crystal & space group & functional & remark & result & expt. \\
\hline
ZnSb2F8 & C2/m, No. 12 & HSE06 & - & calculated minimum direct energy gap 5.84 eV & - \\
KNbN2 & Pbca & HSE06 & - & calculated minimum direct energy gap 3.18 eV; calculated band gap with SOC 3.17 eV & - \\
AuMg2BS4 & I-42m, No. 121 & HSE06 & - & calculated minimum direct energy gap 3.07 eV; calculated band gap with SOC 2.30 eV; D_calc 4.17 g/cm^3; energy above the lowest-energy combination of other phases 102 meV/atom & - \\
orthorhombic germanium monosulfide & - & HSE06 & - & calculated minimum direct energy gap 1.70 eV & smallest direct gap = 1.6 eV (single crystal, room-temperature absorption) \\
MoMgN2 & P63/mmc, No. 194 & HSE06 & - & calculated minimum direct energy gap 2.38 eV & - \\
Al2BeSiN4 & Pc, No. 7 & HSE06 & - & calculated minimum direct energy gap 6.51 eV & - \\
YInO3 & Ibca & HSE06 & - & calculated minimum direct energy gap 3.65 eV; calculated band gap with SOC 3.65 eV; D_calc 5.99 g/cm^3; energy above the lowest-energy combination of other phases 38 meV/atom & YInO3 (P63cm): band gap = 3.8 eV (powder, diffuse reflectance edge) \\
Ho4O4S3 & Amm2, No. 38 & HSE06 & 4f levels left out & calculated minimum direct energy gap 3.02 eV & - \\
GaPtO4 & I41md, No. 109 & HSE06 & - & calculated minimum direct energy gap 0.50 eV & - \\
SnCdCu2Te2Se2 & C2, No. 5 & HSE06 & - & calculated minimum direct energy gap 0.69 eV; calculated band gap with SOC 0.55 eV & - \\
BiScB2O6 & R-3, No. 148 & HSE06 & - & calculated minimum direct energy gap 5.34 eV; calculated band gap with SOC 4.29 eV & - \\
SrSc4Si5O17 & P21/m & HSE06 & - & calculated minimum direct energy gap 6.60 eV & - \\
orthorhombic perovskite strontium zirconate & Pnma, No. 62 & HSE06 & - & calculated minimum direct energy gap 5.34 eV; calculated band gap with SOC 5.31 eV & - \\
Pb2Be2AsP3 & C2, No. 5 & HSE06 & - & calculated minimum direct energy gap 0.71 eV; calculated band gap with SOC 0.52 eV & - \\
V3NaO7 & Pnma, No. 62 & r2SCANh & - & calculated minimum direct energy gap 1.74 eV; D_calc 3.48 g/cm^3; energy above the lowest-energy combination of other phases 25 meV/atom & - \\
CdCu2SiSe2S2 & C2, No. 5 & HSE06 & - & calculated minimum direct energy gap 1.87 eV; calculated band gap with SOC 1.84 eV & - \\
V3DyBa2O11 & P21/c, No. 14 & HSE06 & 4f levels left out & calculated minimum direct energy gap 5.08 eV & - \\
ZnMg4Se5 & Cmc21, No. 36 & HSE06 & - & calculated minimum direct energy gap 3.38 eV; calculated band gap with SOC 3.26 eV & - \\
GaZnPS & R3m, No. 160 & r2SCAN & - & calculated minimum direct energy gap 2.34 eV & - \\
MgTa2O6 (magnesium tantalate) & Pbcn, No. 60 & r2SCAN & - & calculated minimum direct energy gap 4.77 eV & MgTa2O6 (P42/mnm): band gap = 4.28 eV (absorption edge in optical transmission) \\
olivine-type GdNaGeO4 & - & HSE06 & - & calculated minimum direct energy gap 5.54 eV; calculated band gap with SOC 5.42 eV & - \\
cubic zinc selenide & - & HSE06 & - & calculated minimum direct energy gap 2.33 eV; D_calc 5.17 g/cm^3 & band gap = 2.8 eV (bulk), density = 5.264 g/cm³ (cubic, single crystal, 300 K) \\
SrNb8O14 & Pbam & HSE06 & - & calculated minimum direct energy gap 0.92 eV & - \\
Hf4Ca3SrO12 & Pm, No. 6 & HSE06 & - & calculated minimum direct energy gap 6.08 eV; calculated band gap with SOC 6.01 eV & - \\